Computed values

RbNaFeO3 (Cmcm); r²SCAN+U; crystallographic density D_x 4.08 g/cm³; ΔE vs. competing phases 28 meV/atom
Ta8C7 (Fm-3m), no spin; DFT-r2SCAN; crystallographic density D_x 14.52 g/cm³; atomization energy per atom 8.47 eV per atom; DOS at E_F 0.34 per eV per atom
akimotoite (MgSiO3) (R-3); r²SCAN+U; mean atomic volume 8.8 Å³ per atom [lab value: volume 8.75 Å³/atom (diffraction)]
Rb9Mn2Sb2Cl7 (I4/mmm); r²SCAN+rVV10; mean atomic volume 34.4 Å³ per atom
NaZr2TiF11 (C2/m); DFT-r2SCAN; max. atomic moment 1.31 Bohr magnetons; J_s 0.00 T; ferromagnetic stabilization energy relative to the lowest competing magnetic order -34 meV per magnetic atom
NiZrS2 (C2/m); DFT-r2SCAN; formation energy from the elements -1.36 eV per atom
CoZnGe (P4/nmm); DFT-r2SCAN; mean atomic volume 13.7 Å³ per atom
MnBe (Pm-3m); DFT-r2SCAN; formation energy from the elements -0.14 eV per atom
Cs2HgCl4 (caesium tetrachloromercurate) (I4/mmm); HSE06, on r²SCAN's cells; pressure coefficient of the HSE06 band gap -251.9 meV per GPa
Ag3W3F22 (P4/m); r²SCAN+U; calculated smallest direct band-gap energy E_g,dir 0.55 eV
Cs5Co2O7 (Fmm2); r²SCAN+U; net spin moment 0.00 μB per atom
TlMo3Se3 (P63/m); DFT-PBEsol; crystallographic density D_x 7.91 g/cm³
HgTe (mercury(II) telluride) (Pnma); r²SCAN+rVV10; mean atomic volume 32.4 Å³ per atom [lab value: HgTe (F-43m): volume 33.50 Å³/atom (diffraction)]
NaCoCrF6 (R3); r²SCAN+U; net spin moment 0.67 μB per atom
MnFe3N4 (P-43m); DFT-r2SCAN; net spin moment 0.10 μB per atom
Ra2SnBr3Cl3 (Pnma); HSEsol; formation energy from the elements -2.03 eV per atom
Tl4Ge2Te5 (P-1); DFT-HSE06; calculated E_g 0.22 eV
CaAl2Si2-type BaMg2As2; HSEsol; net spin moment 0.00 μB per atom
SnP2S (Pmn21); DFT-HSE06; calculated smallest direct band-gap energy E_g,dir 0.92 eV
LiErTe2 (R-3m); DFT-HSE06 (remark: 4f levels left out); calculated smallest direct band-gap energy E_g,dir 3.05 eV
MnNi3Ge (P4/nmm); DFT-PBE; max. atomic moment 2.92 Bohr magnetons; J_s 0.00 T; absolute DOS spin polarization at E_F 0.0 %; ferromagnetic stabilization energy relative to the lowest competing magnetic order -456 meV per magnetic atom
MnCoAs (P4/nmm); DFT-r2SCAN; max. atomic moment 3.75 Bohr magnetons; J_s 0.00 T; absolute DOS spin polarization at E_F 0.0 %; ferromagnetic stabilization energy relative to the lowest competing magnetic order -76.4 meV per magnetic atom
In7GeIrO8 (F-43m); DFT-r2SCAN; formation energy from the elements -1.53 eV per atom
NiOsTaTe2 (P21); r²SCAN+rVV10; calculated E_g 0.00 eV
Sc3Hf (Pm-3m); DFT-PBE; net spin moment 0.00 μB per atom
Ag2Hg3S4 (I222); DFT-r2SCAN; net spin moment 0.00 μB per atom
LiTm2Mg2Re (P4/mmm); DFT-r2SCAN; crystallographic density D_x 7.17 g/cm³; DOS at E_F 0.80 per eV per atom
Zr2CoP (P21/m); DFT-r2SCAN; mean atomic volume 16.7 Å³ per atom
NaRuCl6 (R-3m); r²SCAN+rVV10; crystallographic density D_x 2.54 g/cm³; ΔE vs. competing phases 57 meV/atom; atomization energy per atom 2.97 eV per atom
Tl2CeCl6 (Fm-3m); DFT-r2SCAN; net spin moment 0.00 μB per atom
PdAu2Bi3 (R-3m); DFT-r2SCAN; net spin moment 0.00 μB per atom
α-quartz beryllium difluoride; r²SCAN+U; net spin moment 0.00 μB per atom